We ran DFT (PBEsol) on a neutral Fe-on-Pd antisite (next to 2 Fe, 2 Mn, 6 Ni and 2 Pd) in MnFe2Pd3Ni6 (Pm) (24-atom cell) and found that its mean outward NN displacement Δr around the defect is -0.036 angstrom and its maximum atomic displacement in the host lattice is 0.056 angstrom.
We ran DFT-LDA on the PdNi (10-10) surface (R-3m) (5.3 Å thin film) and found that its net spin moment is 0.57 Bohr magnetons per atom.
We ran r²SCAN+D4 on a neutral P-site vacancy in In3PAsSb (Imm2) (30-atom cell, chemical potentials of the pure elements) (remark: doubtful: it includes the strain energy of another functional's geometry) and found that its formation enthalpy is 2.83 eV.
We ran DFT (PBEsol) on Li2HfF6 (P-31m) and found that its atomic volume is 10.9 A^3/atom. When it is measured, the volume is 11.06 Å³/atom (293 K, diffraction).
When LiAgSe (P21) is calculated with vdW-DF-cx, the calculated band gap Eg is 0.00 eV.
We ran DFT (PBE) on the NbVC (11-20) surface (P3m1) (7.6 Å thin film) and found that its mean density of states in a window of roughly ±0.2 eV centred on EF is 0.794 states/eV per atom.
We ran DFT (PBE) on the Pt2GeSi (010) surface (P21/m) (7.3 Å thin film) (remark: doubtful: it includes the strain energy of another functional's geometry) and found that its surface formation energy is 1.23 J/m².
We ran DFT (PBEsol) on M'-YTaO4 (P2/c) and found that its lattice parameter a is 5.103 angstrom, its unit-cell parameter b is 5.418 angstrom, its c is 5.284 angstrom, its mass per unit volume is 7.642 g/cc, its average distance from each atom to its closest neighbor is 1.977 angstrom and its lattice angle β of the conventional cell is 96.77 degrees. Experiment gives YTaO4 (P2/c) a = 5.295, b = 5.46, c = 5.108 Å (M' monoclinic, 300 K, P2/a setting, powder XRD, on the paper's own axes). Experiment gives YTaO4 (M' monoclinic, P2/c) a density of 7.55 g/cm³ (lightly doped phosphor).